Simulation summary

| compound | space group | case | theory | remark | result | measured |
|---|---|---|---|---|---|---|
| hafnium dioxide | Pbcn | +1.5% uniaxial strain along [001], other dimensions held | evGW@r²SCAN | - | calculated minimum direct energy gap 7.288 eV | unstrained HfO2 (phase not stated): smallest direct gap 5.9 eV |
| elemental chlorine | Pbca | at 8 GPa | HSE06+D3 | - | cell parameter a 6.456 Å; b-axis length 6.301 Å; unit-cell parameter c 8.042 Å; mass per unit volume 2.879 g/cm^3; average nearest-neighbor distance ⟨d<sub>NN</sub>⟩ 1.960 Å; min. Cl–1NN distance 1.960 Å | Cl2 (orthorhombic, Cmce) at ambient pressure: density 2030 kg/m³ |
| Al<sub>4</sub>Ga<sub>2</sub>P<sub>3</sub>Sb<sub>3</sub> | P-4m2 | -1.2% biaxial strain in the (001) plane | HSE12s | doubtful | average electron effective mass 0.27 m₀ | - |
| Al<sub>2</sub>FePd<sub>6</sub> | Fmmm | - | PBEsol+DMFT | - | largest long-lived d-shell local moment in the paramagnetic state 2.870 μ_B; largest instantaneous d-electron local moment 2.981 μ_B | - |
| CdIn2SnAs3P | Cc | - | PET-OMAD-S (machine-learned potential) | - | B<sub>0</sub> 55 GPa | - |
| CsCl-type SrTe | Pm-3m | at 1 GPa | r2SCAN | - | average electron effective mass 0.37 m₀ | - |
| tetrafluorosilane | I-43m | at 2 GPa | HSE06+D3(BJ) | - | calculated minimum direct energy gap 11.15 eV | - |
| InCo<sub>2</sub>Mn | Fm-3m | - | HSE12 | - | density of electronic states g(E) within roughly 0.2 eV on either side of the Fermi level 0.224 states/eV per atom; degree of spin polarisation around E<sub>F</sub> -2.23 %; maximum local spin moment 4.299 μ_B | - |
| Pt3Ni2CuAl6 | Cmmm | -0.75% biaxial strain in the (001) plane | r2SCAN | - | cell parameter a 5.742 Å; b-axis length 17.34 Å; unit-cell parameter c 3.217 Å; mass per unit volume 9.624 g/cm^3; average nearest-neighbor distance ⟨d<sub>NN</sub>⟩ 2.581 Å; min. Ni–1NN distance 2.564 Å | - |
| MnAu<sub>4</sub>Te<sub>4</sub> | I-42m | - | PBEsol | - | lowest optical phonon frequency at Γ (imaginary shown as negative) 15.80 cm⁻¹ | - |
| Pb2Cd2SSe3 | Cm | at 3 GPa | PBEsol | doubtful: the gap is so narrow that the bands may be inverted | average electron effective mass 0.20 m₀ | - |
| Ca<sub>3</sub>GeO | Imma | -1% uniaxial strain along [100] | r²SCAN+D3(BJ)-ATM | - | volume 20.4 Å^3/atom | unstrained Ca3GeO (Pm-3m): volume 21.14 Å³/atom (diffraction) |
| tin(IV) sulfide | P2<sub>1</sub>/c | - | B1WC | - | calculated minimum direct energy gap 3.001 eV | SnS2 (P-3m1): smallest direct gap 2.88 eV (optical measurement) |
| HfTiVSe6 | Cm | -1.5% uniaxial strain along [010] | r²SCAN+D3(BJ) | - | net magnetization 0.15 μB/atom | - |
| CuAgIr<sub>4</sub> | Amm2 | - | PET-OMat-S (machine-learned potential) | - | B<sub>0</sub> 234 GPa | - |
| beryllium diphosphide | P2<sub>1</sub>/c | - | HSE06 | - | volume 16.1 Å^3/atom | - |